DFT results

With r²SCAN, we obtain for F2 O2 Rb2 Sn1 (I4/mmm) an average volume per atom of 16.8 Å³ per atom. With r2SCAN+rVV10, we obtain for Cs2 Hg1 O2 (I4/mmm) an average volume per atom of 27.4 Å³ per atom. As measured, it has a volume of 27.46 Å³/atom (diffraction). With r²SCAN, we obtain for At2 Cs1 Rb1 (R-3m) an average volume per atom of 58.5 Å³ per atom. With r²SCAN, we obtain for Ba1 Ni1 O5 Y2 (Immm) an average volume per atom of 13.6 Å³ per atom. When Ba1 Ni1 O5 Y2 (Immm) is measured, the volume is 13.63 Å³/atom (diffraction).